First-principles data

formula; space group; case; theory; remark; result; measured
TiSiTe; -; atomically thin sheet; r²SCAN; -; "mean NN distance 2.669 Å; vertical distance between the top and bottom atoms 6.658 Å; cell parameter a 3.539 Å; average distance from the Ti site to its 8 nearest neighbors 2.752 Å"; -
magnesium copper zinc oxide (Mg2CuZnO4); No. 160; -; PBE; -; "average DOS within approximately ±0.2 eV of the Fermi level 0.405 states/eV per atom; spin polarisation near the Fermi level -99.95 %; highest spin magnetic moment among all atomic sites 0.601 Bohr magnetons"; -
ordered Sn0.5Si0.5O2; No. 5; -; PBEsol; -; theoretical direct gap Eg,dir 2.538 eV; -
ordered In0.5Ga0.5S; No. 160; -; r2SCAN+D3(BJ); -; heat of formation -0.8 eV atom⁻¹; -
rubidium copper manganese nitride (RbCuMnN2); No. 115; 1.5 GPa; PBE; -; "average DOS within approximately ±0.2 eV of the Fermi level 0.402 states/eV per atom; spin polarisation near the Fermi level 85.26 %; highest spin magnetic moment among all atomic sites 2.622 Bohr magnetons"; -
titanium(IV) oxide-II; -; [001] axis strained uniaxially by +0.8%; GFN1-xTB (tight binding); -; theoretical energy gap 2.0 eV; TiO2 (Pbcn): optical gap 3.18 eV (nanostructure, roughly, taken as an indirect gap, at an unstated temperature, by EELS and diffuse reflectance, on a nanocrystalline powder)
antifluorite sodium monosulfide; No. 225; -0.8% (001) biaxial strain; PBE; -; lowest zone-center optical phonon frequency (negative if imaginary) 183.7 cm^-1; -
Au2BiSbSe4; No. 9; fixed Au2BiSbS4 cell; PBE; -; "mean NN distance 2.530 Å; mean first-shell distance at the Se site 2.526 Å"; -
ferroelectric sodium nitrite; -; [010] axis strained uniaxially by +2%; GW (G0W0 from PBE); -; theoretical energy gap 6.6 eV; unstrained NaNO2 (Imm2): optical gap 3.22 eV (77 K, optical absorption onset)
TiSi (titanium monosilicide); No. 65; [001] axis strained uniaxially by -2%; revPBE; -; "average DOS within approximately ±0.2 eV of the Fermi level 0.585 states/eV per atom; avg. Fermi velocity vF 4.619 10⁵ m/s"; -
WS3 (tungsten(VI) sulfide); No. 113; 0.5 GPa; optB88-vdW; -; atomic volume 30 A^3/atom; -
Ga3Al3N5As; No. 8; -2% (010) biaxial strain; PBE; -; "average DOS within approximately ±0.4 eV of the Fermi level 0.030 states/eV per atom; total energy per atom referenced to zero strain 7.947 meV per atom; average in-plane stress (σxx + σyy)/2 (tensile > 0) -5.081 GPa"; -
V12AlSn3 intermetallic; No. 47; -; PBE; doubtful; average DOS within approximately ±0.4 eV of the Fermi level 1.281 states/eV per atom; -
AuIn4 intermetallic; No. 139; -; PW91; -; average DOS within approximately ±0.2 eV of the Fermi level 0.412 states/eV per atom; -
HfPtTe4; P2/m; -; vdW-DF-C09; -; heat of formation -0.4 eV atom⁻¹; -
ordered BaHf0.75Zr0.25S3; No. 2; [001] axis strained uniaxially by -3%; r²SCAN; -; "first-shell Ba bond distance (max.) 3.469 Å; mean lateral strain ε_lat 0.797 %"; -
24R-carborundum; -; -1.5% (0001) biaxial strain; MACE-MPA-0 (machine-learned potential); -; "total energy per atom referenced to zero strain 8.625 meV per atom; average in-plane stress (σxx + σyy)/2 (tensile > 0) -8.917 GPa"; -
SrGaSn intermetallic; No. 194; -; PBEsol; -; heat of formation -0.6 eV atom⁻¹; -
ordered ZnS0.6Se0.2Te0.2; No. 44; -0.5% (001) biaxial strain; WC; -; me* 0.13 m₀; -
lead tin zirconium oxide (Pb2SnZr3O9); No. 164; -; r2SCAN+rVV10; -; me* 0.31 m₀; -
Li2SrSnS4; I-42m; +2.4% uniaxial strain along [100], other dimensions held; PBEsol; -; theoretical direct gap Eg,dir 2.402 eV; unstrained Li2SrSnS4 (tetragonal, I-42m): band gap 3.1 eV
niobium molybdenum chromium nitride (NbMo2CrN4); No. 10; -; PBE; -; atomic volume 10 A^3/atom; -
LuAlO3 (lutetium orthoaluminate); No. 161; +1.6% (0001) biaxial strain; LDA; -; atomic volume 10 A^3/atom; -
ordered Ba0.5Sr0.5RuO3; No. 44; -1% (001) biaxial strain; WC; -; "average DOS within approximately ±0.2 eV of the Fermi level 0.533 states/eV per atom; spin polarisation near the Fermi level -3.65 %; highest spin magnetic moment among all atomic sites 1.035 Bohr magnetons"; -
TaNb2AsP2; No. 8; -; PBE; -; "cell parameter a 12.03 Å; lattice constant b 3.379 Å; lattice parameter c 10.16 Å; ρ_calc 8.444 g/cm3; mean NN distance 2.554 Å; lattice angle β of the conventional cell 106.3 °"; -
fluorite silicon(IV) oxide; -; -; PBEsol; -; theoretical energy gap 1.8 eV; SiO2 (amorphous): band gap 8.9 eV (approximate)
VSSe; -; atomically thin sheet; LDA; doubtful; E_vac − EF 5.5 eV; -
MgAl2O4 (magnesium aluminium oxide); No. 74; -; rigid-ion Morse (force field); -; total energy with respect to the R3m structure -35.86 meV per atom; -
ordered Cd0.5Hg0.5Se; No. 156; [1-100] axis strained uniaxially by +1.5%; Stillinger-Weber (force field); -; atomic volume 28 A^3/atom; -
palladium iridium nickel silicide (Pd3Ir2NiSi3); No. 6; -; SevenNet-l3i5 (machine-learned potential); -; heat of formation -0.6 eV atom⁻¹; -
NaCl-type barium monosulfide; -; +1.5% (001) biaxial strain; GW (G0W0 from LDA); -; theoretical direct gap Eg,dir 3.735 eV; unstrained BaS (NaCl type, Fm-3m): smallest direct gap 3.94 eV (single crystal, 2 K, direct gap at X point)
A-site-ordered BaLaMn2O6; -; AFM, alternating (001) planes; LDA; -; magnetic moment 0.0 μ_B/atom; BaLaMn2O6 (A-site ordered perovskite, tetragonal, P4/mmm): saturation moment per atom 0.6 μB (in 5 T field, magnetization)